Within CHGNet 0.3.0 (machine-learned potential), SrNiCoSn2 (P4/nmm) (-0.5% (001) biaxial strain) is found to have a volume of 21 Å^3/atom.
CuPt-ordered Ga2PAs was studied in CHGNet 0.3.0 (machine-learned potential), where its volume equals 22 Å^3/atom.
ZrTaV4 (I2_12_12_1) was studied in DFT-PBEsol, where its volume equals 15 Å^3/atom.
Within DFT-HSE06, MgZnS2 (P-4m2) (+0.75% (001) biaxial strain) is found to have a volume of 21 Å^3/atom.
Within vdW-DF2, Zr2PtRu3Si4 (P-4m2) is found to have a volume of 17 Å^3/atom.
Within DFT-r2SCAN, Ru3Pt2Ag (Cm) is found to have a volume of 15 Å^3/atom.
SrCaSnPbTe4 (P2/m) (+2% uniaxial strain along [010]) was studied in PET-MAD-S 1.6 (machine-learned potential), where its volume equals 35 Å^3/atom.
MgHg2Zn3Te6 (P3m1) was studied in DFT-PBEsol, where its volume equals 31 Å^3/atom.
Eu2Co3RuSi4 (C222) (uniaxial [010] strain of +1%) was studied in DFT-r2SCAN, where its volume equals 16 Å^3/atom.
Within SevenNet-0 (machine-learned potential), Ir2CuAl4 (R-3m) is found to have a volume of 15 Å^3/atom.
UPd2Si2 (I4/mmm) (+3.6% (001) biaxial strain) was studied in DFT-PBEsol, where its volume equals 17 Å^3/atom. In the lab, unstrained UPd2Si2 (I4/mmm) shows a volume of 17.67 Å³/atom (diffraction).
RaCaScNbO6 (F-43m) was studied in LAK, where its volume equals 14 Å^3/atom.
Within r2SCAN+D3(BJ), CF3I (Cmce) (pressure: 0.5 GPa) is found to have a volume of 19 Å^3/atom.
Within DFT-PBEsol, TiSn3O8 (Immm) (+2% (001) biaxial strain) is found to have a volume of 12 Å^3/atom.
Ni5Co2Sn (I4/mmm) was studied in MACE-MPA-0 (machine-learned potential), where its volume equals 12 Å^3/atom.
Within DFT-PBEsol, tin carbide (R3m) is found to have a volume of 16 Å^3/atom.